DFT results

[r2SCAN meta-GGA] Pt7Ge in Fm-3m: bulk elastic modulus = 250 GPa
[r2SCAN meta-GGA] Ba3MgPtO6 in R-3c: bulk elastic modulus = 109 GPa
[r2SCAN meta-GGA] Ir3ZnB2 in Pmma: bulk elastic modulus = 247 GPa
[r2SCAN meta-GGA] Ta4AuSiC2 in P-6m2: bulk elastic modulus = 234 GPa
[r2SCAN meta-GGA] Mg2InPN4 in Pmn21: bulk elastic modulus = 157 GPa
[r2SCAN meta-GGA] Ti3AlC in Pm-3m: bulk elastic modulus = 162 GPa [measured: bulk modulus = 140.4 GPa (powder)]
[r2SCAN meta-GGA] Ta8CN7 in Fm-3m: bulk elastic modulus = 344 GPa
[r2SCAN+rVV10] Ag3NbTe2Se2 in Cmm2: bulk elastic modulus = 25 GPa
[r2SCAN meta-GGA] MgRu2Ge2 in P4/mbm: bulk elastic modulus = 176 GPa
[r2SCAN meta-GGA] ZrNi6Zn5 in P2/m: bulk elastic modulus = 162 GPa
[r2SCAN+U] YCrWO6 in P-31c: bulk elastic modulus = 166 GPa
[r2SCAN+rVV10] ScPSe2S2 in P-1: bulk elastic modulus = 21 GPa